cubic Co₄Al₃Si (cobalt aluminum silicide) [#229]
functional: PBEsol+SOC
D(E) averaged from about 0.4 eV below to about 0.4 eV above E_F: 0.523 states/eV per atom
highest spin moment of any atom: 0.366 μB
maximum absolute site-resolved orbital moment m_orb: 0.012 μB

trigonal W₄S₅Se₃ [#156], at 0.5 GPa
functional: r2SCAN+D3(BJ)
a-axis length: 3.209 Å
lattice constant c: 25.13 Å
calculated density: 8.392 g/cm^3
average nearest-neighbour interatomic distance: 2.445 Å
shortest Se–neighbor distance in the first coordination shell: 2.511 Å
first-shell Se bond distance (max.): 2.517 Å

tetragonal intermetallic Ti₂AuNi₃Al₂ [#115]
functional: HSE
D(E) averaged from about 0.2 eV below to about 0.2 eV above E_F: 0.592 states/eV per atom

HgGaAlTe3Se [P1]
functional: PET-OMAD-S+D3(BJ) (machine-learned potential)
transverse sound velocity v_t of the polycrystalline aggregate: 1.724 km s⁻¹
Debye temperature Θ_D from the average sound velocity: 187.4 K

rhombohedral W₂VMoC₄ (tungsten vanadium molybdenum carbide) [#160]
functional: HSE
calculated band-gap energy: 0.00 eV

CsSrIrH6 [F-43m]
functional: mBEEF
E_f: -0.48 eV atom⁻¹

rhombohedral Zn₂Mg₂SeTe₃ [#160], -2% strain applied along the [112̄0] axis
functional: AM05
energy relative to the unstrained structure: 2.298 meV/atom
uniaxial stress σ (positive in tension): -1.146 GPa

tetragonal intermetallic FePt [#129]
functional: MS-PBEl
remark: doubtful: it relaxed to a cell whose proportions differ from the given one's by over 8%
E_f: -0.19 eV atom⁻¹
observed: FePt (P4/mmm): formation enthalpy -45.9 kJ/mol (give or take 0.02)